Simulation summary

Compound & Space group & System & Functional & Calculated smallest direct gap [eV] & expt. \\
\hline
trigonal Cd$_2$ZnS$_3$ & P$\bar{3}$m1, No. 164 & - & N12-SX & 1.580 & - \\
ZnTlAlSe3Te & P1 & - & B3LYP & 1.631 & - \\
hexagonal BaSiTeO$_6$ & P$\bar{6}$c2, No. 188 & - & LDA & 3.642 & - \\
beta-InSe & - & - & LDA+SOC & 0.199 & band gap 1.34 eV (as the energy of the lowest free exciton, at 17 K, by optical absorption, on a single crystal) \\
RbMgSbI6 & P312 & at 4 GPa & r2SCAN & 2.490 & - \\
monoclinic MgSr$_5$O$_6$ & C2/m, No. 12 & +1% (100) biaxial strain & HSE06 & 4.941 & - \\
monoclinic GaTlSSe & C2/m, No. 12 & under uniaxial strain of +3% in the [100] direction & HSE06 & 1.334 & - \\
CaY2TiO6 & R3 & - & r²SCAN+D3(BJ)-ATM & 4.077 & - \\